First-principles data

Task: estimate the HSE result for K3Er2ScSe6 (space group C2/m) (remark: 4f levels left out).
Answer: calculated band gap 2.56 eV

Q: What does HSE give for ThPdPH (space group P-6m2)?
A: The calculated band gap is 0.00 eV.

Task: estimate the HSE result for Pb2PtNpO6 (space group C2/m).
Answer: calculated band gap 2.06 eV

Q: What does r²SCAN give for MnIr7 (space group Fm-3m)?
A: The calculated band gap is 0.00 eV.

Task: estimate the HSE result for C16H14CoN8 (space group P2_1/c).
Answer: calculated band gap 3.64 eV

Task: estimate the r2SCAN+U result for K2UCl5 (space group Pnma).
Answer: calculated band gap 2.39 eV

Q: What does HSE give for RbPuSn2Br8 (space group P-1)?
A: The calculated band gap is 2.95 eV.

Task: estimate the HSE result for LiAsBr4 (space group C2/c).
Answer: calculated band gap 3.33 eV

Task: estimate the HSE result for wurtzite GaSb (space group P6_3mc).
Answer: calculated band gap 0.74 eV
As measured, GaSb (P63mc) has a band gap of 0.84 eV (nanostructure, monochromated valence EELS onset).

Task: estimate the r²SCAN result for CsZn4(BO3)(PO4)2 (space group P21/m).
Answer: calculated band gap 4.16 eV

Task: estimate the HSE result for CsTl(BH4)2 (space group R-3m).
Answer: calculated band gap 5.63 eV

Q: What does GW (G0W0@r2SCAN) give for SiAsS3 (space group C2/m)?
A: The calculated band gap is 2.65 eV.

Q: What does r²SCAN give for Ba5RhPd (space group C2/c)?
A: The calculated band gap is 0.00 eV.

Task: estimate the HSE result for C14H8N2 (space group C2/c).
Answer: calculated band gap 3.66 eV

Task: estimate the HSE result for CsSnVBr6 (space group P312).
Answer: calculated band gap 1.04 eV

Q: What does r²SCAN give for TlMgRuF6 (space group Cm)?
A: The calculated band gap is 0.77 eV.

Task: estimate the HSE result for FeAuBr4 (space group P-42c).
Answer: calculated band gap 1.90 eV

Q: What does HSE give for KCrVBr6 (space group P-31c)?
A: The calculated band gap is 1.82 eV.

Q: What does HSE give for Cu3Cr8SnS16 (space group R3m)?
A: The calculated band gap is 0.00 eV.

Task: estimate the HSE result for Ag2CuAuO4 (space group Immm).
Answer: calculated band gap 1.18 eV

Task: estimate the r²SCAN result for MgO (space group P4_2/mnm).
Answer: calculated band gap 4.16 eV
As measured, MgO (Fm-3m) has a band gap of 7.8 eV.

Q: What does r²SCAN give for MgTa2Pt9 (space group P4/mmm)?
A: The calculated band gap is 0.00 eV.

Q: What does HSE give for Sr6P3O (space group Cmc2_1)?
A: The calculated band gap is 0.00 eV.

Q: What does HSE give for Ca2Fe2N3 (space group C2/m)?
A: The calculated band gap is 1.40 eV.